AlBNAs [P-6m2]
functional: PET-MAD-S 1.6+D3(BJ) (machine-learned potential)
volume: 16 Å³/atom

CdB2TiO6 [R-3]
functional: MACE-MPA-0 (machine-learned potential)
volume: 10 Å³/atom

GeSiO4 [Cmmm], +0.8% biaxial strain in the (001) plane
functional: vdW-DF2
volume: 10 Å³/atom

Mo2SeTe3 [P3m1]
functional: PBE+D3(BJ)
volume: 23 Å³/atom

W4BS [I-4m2]
functional: PET-MAD-S 1.6 (machine-learned potential)
volume: 14 Å³/atom

Pt3In7 intermetallic [Im-3m]
functional: SevenNet-0 (machine-learned potential)
volume: 22 Å³/atom
experiment: volume 20.95 Å³/atom (293 K, diffraction)

hafnium molybdenum titanium oxide HfMoTi2O8 [P2]
functional: GGA-PBE
volume: 13 Å³/atom

titanium niobium nitride Ti6NbN7 [R-3m], 3 GPa
functional: GGA-PBE
volume: 10 Å³/atom

Ga3AlO6 [Cm], +0.75% uniaxial strain along [001]
functional: MACE-MPA-0 (machine-learned potential)
volume: 11 Å³/atom

β-disodium disulfide, -0.5% (0001) biaxial strain
functional: GGA-PBE
volume: 23 Å³/atom
experiment: unstrained NaS (R-3m): volume 26.23 Å³/atom (diffraction)

lead niobium oxide Pb2Nb2O7 [Fd-3m], -1.6% (001) biaxial strain
functional: GGA-PBE
volume: 14 Å³/atom

W3TeO12 [Cm], 5 GPa
functional: r²SCAN
volume: 13 Å³/atom